A neutral vacant Ti site (VTi) in TiCoPdGa in #119 (32-site supercell, all Δμ = 0 relative to the elemental phases) was studied in r²SCAN, where its formation enthalpy equals 2.5 eV. CuInS2 in #62 was studied in r²SCAN, where its atomic volume equals 20 Å^3/atom. In experiments on CuInS2 (I-42d), the volume is 21.20 Å³/atom (diffraction). A substitutional N impurity at the O site (NO) (site 4 of 4) in UCu2P2O10 in #12 (1 in every 20 substituted) was studied in GGA-PBEsol, where its unit cell dimension a equals 14.15 Å, its b equals 5.785 Å, its unit-cell parameter c equals 5.041 Å, its average distance from the impurity site to its closest neighbour equals 1.603 Å and its lattice volume change on a per-atom basis equals 0.456 %. The (10-10) surface of Ti6MnP2 in P-62m (11.7 Å film) was studied in PET-OMat-S (machine-learned potential), where its γ_surf equals 1.7 J/m2.